Calculated properties

Ga2AlSb3 (P3m1)
functional: PET-MAD-S 1.6+D3(BJ) (machine-learned potential)
volume: 28.6 Å³ per atom

L10 VPt, +1% uniaxial strain along [001]
functional: PET-OMat-S (machine-learned potential)
volume: 14.3 Å³ per atom
experimental value: unstrained VPt (P4/mmm): volume = 14.08 Å³/atom (diffraction)